Simulation summary

- S2 Se6 Ta1 W3 (P3m1, no. 156): rev-vdW-DF2 volume per atom 20.5 Å³/atom
- cubic cesium lead bromide (Pm-3m, no. 221): PBE+D3(BJ) volume per atom 42.3 Å³/atom [experimental value: volume 40.45 Å³/atom (diffraction)]
- HfTi2SiO8 (Pmmm): B3LYP calculated min. direct gap 3.142 eV
- Cs2HfI6 (Fm-3m), +3% biaxial strain in the (110) plane: DFT (PBEsol) volume per atom 44.5 Å³/atom [experimental value: unstrained Cs2HfI6 (Fm-3m): volume 43.46 Å³/atom (diffraction)]